Computed values

At the HISS level, FInO3Sr2 (P4/nmm, tetragonal) shows a Debye characteristic temperature from elastic data of 334.6 K.

At the r²SCAN level, CSc6Y2 (Fm-3m, cubic) shows a formation energy of -0.08 eV atom⁻¹.

According to HSE06+BSE, akimotoite (MgSiO3) (R-3) (+1.5% uniaxial strain along [0001]) has a refractive index at 589 nm including excitonic effects of 1.774. As measured, unstrained MgSiO3 (clinoenstatite) has a refractive index of 1.654 (at 589 nm, single value for biaxial crystal).

At the DFT-LDA level, NbRhSi (F-43m, cubic) shows an atomic volume of 16.3 A^3/atom. Experiment gives NbRhSi (Pnma) a volume of 14.48 Å³/atom (diffraction).

At the SOGGA11-X level, titanite-type CaGe2O5 (C2/c, monoclinic) shows a computed smallest direct gap of 6.840 eV.

According to PET-OMat-S (machine-learned potential), Ca2GaIn3Te8 (Pm, monoclinic) has a lowest optical-branch frequency at the BZ center (negative for an imaginary mode) of 22.09 cm⁻¹.

At the PBEsol+DMFT level, CoGeSTe (Cm, monoclinic) shows a maximum long-time d-shell magnetic moment in the paramagnetic phase of 0.423 Bohr magnetons, a maximum equal-time d-shell moment of 1.459 Bohr magnetons and a m*/m_band of 1.417.

According to GGA-PBEsol, MgNiPt2 (Cmmm, orthorhombic) ([010]–[100] shear strain: +6.75%) (remark: without LO-TO splitting) has a highest optical phonon frequency at Γ of 367 cm⁻¹.

According to r²SCAN, Ag2GeHgS2Se2 (C2, monoclinic) has an a of 13.15 Å, a b-axis length of 5.742 Å, a unit-cell parameter c of 5.785 Å, a ρ_calc of 5.988 g cm⁻³, an average nearest-neighbor distance ⟨d_NN⟩ of 2.391 Å and a conventional unit cell angle β of 115.4 deg.

At the GGA-PBEsol level, Cs3RbS2 (P-4m2, tetragonal) (under an applied pressure of 0.5 GPa) (remark: without LO-TO splitting) shows a highest optical phonon frequency at Γ of 183 cm⁻¹.

According to r²SCAN, CdMg2Te4Zn (Pmm2, orthorhombic) has a longest Te–neighbour distance in the first coordination sphere of 2.844 Å.

At the GW (G₀W₀@r2SCAN) level, Ruddlesden–Popper O7Sr3Ti2 ([100]–[001] shear strain: +1.5%) shows a computed smallest direct gap of 3.983 eV.

According to r²SCAN, O8Pb2SiSn (Immm, orthorhombic) has an atomic volume of 11.9 A^3/atom.

According to GGA-PBEsol, GeS4Sn (P-42c, tetragonal) has a lowest optical-branch frequency at the BZ center (negative for an imaginary mode) of 70.68 cm⁻¹.

At the PET-OMAD-S (machine-learned potential) level, SrAgSn (Imm2) shows an arithmetic mean of the Voigt and Reuss shear moduli of 26.67 GPa, a Young's modulus (Voigt–Reuss–Hill average) of 67.12 GPa, a ν_VRH of 0.258, a speed of sound (longitudinal, polycrystalline) of 3.509 km/s, an aggregate shear-wave velocity V_S of 2.003 km/s and a Debye characteristic temperature from elastic data of 223.2 K.

At the HSE level, Rb3ZnF6 (P-1) shows a computed electronic band gap of 0.00 eV.

According to HSE, 2H delafossite silver aluminate has a computed electronic band gap of 2.89 eV. Measurements on AgAlO2 (orthorhombic β, Pna21) find a band gap of 2.95 eV.

According to HSE, Al5NiY3 (P-62m, hexagonal) has a bulk modulus of 86 GPa.

According to SevenNet-0 (machine-learned potential), BiCu2LiS4 (I-42m, tetragonal) (remark: without LO-TO splitting) has a highest optical phonon frequency at Γ of 323 cm⁻¹.

According to GGA-PBEsol, Ag2In2SbSn (P-4m2, tetragonal) has a formation energy of 0.00 eV atom⁻¹.

According to RS-DDH, Ca2MgN6C6O6 (R-3) has a computed electronic band gap of 6.98 eV.

According to r2SCAN+SOC, Au2S4SiZn (Pmn21, orthorhombic) (remark: doubtful: it includes the strain energy of another functional's geometry) has a formation energy of -0.44 eV atom⁻¹.

At the r²SCAN level, Al2InMn (I4/mmm, tetragonal) shows a mean density of states in a window of roughly ±0.2 eV centred on E_F of 0.449 states/eV per atom, a mean magnitude of the group velocity on the Fermi surface of 7.441 10⁵ m/s, a DOS spin polarization near E_F of -16.17 % and a largest atomic spin magnetic moment of 3.653 Bohr magnetons.

According to PET-OMAD-S+D3(BJ) (machine-learned potential), BiSbSe2Te (P21/m, monoclinic) (under an applied pressure of 3 GPa) has an atomic volume of 25.9 A^3/atom.